Simulation summary

## silver(I) selenide [Cmcm], nonmagnetic calculation
DFT-r2SCAN results
cell volume per atom: 22.9 A^3/atom
measured: Ag2Se (P212121): volume 19.86 Å³/atom (290 K, diffraction)

## RbInO [C2/m]
vdW-DF3-opt2 results
cell volume per atom: 24.6 A^3/atom

## platinum dibismuthide [Pnnm]
DFT-r2SCAN results
cell volume per atom: 26.9 A^3/atom
measured: PtBi2 (Pa-3): volume 25.08 Å³/atom (diffraction)

## NaV2F6 [P2/c]
r2SCAN+U results
cell volume per atom: 13.0 A^3/atom